Calculated properties

Y₂N (#166), on the lattice of In2N / HSE / calculated VBM–CBM gap 0.00 eV
NbVO₄ (#35) / GGA-PBEsol / calculated VBM–CBM gap 0.00 eV
magnesium titanium trioxide (#12) / GW (G0W0 from r2SCAN) / calculated VBM–CBM gap 6.17 eV; vs measured: MgTiO3 (geikielite, R-3): band gap = 3.7 eV
Sc₃Se₂S₂ (#12), +2% biaxial strain in the (001) plane / vdW-DF-C09 / calculated VBM–CBM gap 0.00 eV
Sc₂S (#164), +3.6% uniaxial strain along [1-100], other dimensions held / GGA-PBEsol / calculated VBM–CBM gap 0.00 eV
CsTlCu2Br3Cl (P1), -1.2% biaxial strain in the (001) plane / DD-RSH-CAM+SOC / calculated VBM–CBM gap 4.95 eV
lead hafnium oxide (#160), -0.75% biaxial strain in the (0001) plane / HSE / calculated VBM–CBM gap 4.16 eV; vs measured: unstrained PbHfO3 (perovskite, Pbam): band gap = 3.4 eV (optical measurement)
Hf₃SSe₃Te₂ (#156) / LDA / calculated VBM–CBM gap 0.00 eV
Li₂BF₅ (#141) / HSE / calculated VBM–CBM gap 10.09 eV
AlGa₂InSb₄ (#82) / mTASK / calculated VBM–CBM gap 1.14 eV
Ti2RhAl5 (Cmmm) / r²SCAN / calculated VBM–CBM gap 0.00 eV
BiFe₂SbO₈ (#71) / GGA-PBEsol (remark: not the ground state) / calculated VBM–CBM gap 0.00 eV
rhombohedral Al4C3 (R-3m), -2.4% uniaxial strain along [11-20] / HSE / calculated VBM–CBM gap 1.96 eV; vs measured: unstrained Al4C3 (R-3m): band gap = 2.3 eV (single crystal, optical absorption)
FeAgSb (#129) / HSE / calculated VBM–CBM gap 0.00 eV
SiSn (P3m1) / GGA-PBEsol / calculated VBM–CBM gap 0.00 eV
Ga2TeS (C2/m) / DD-PBE0+SOC / calculated VBM–CBM gap 1.36 eV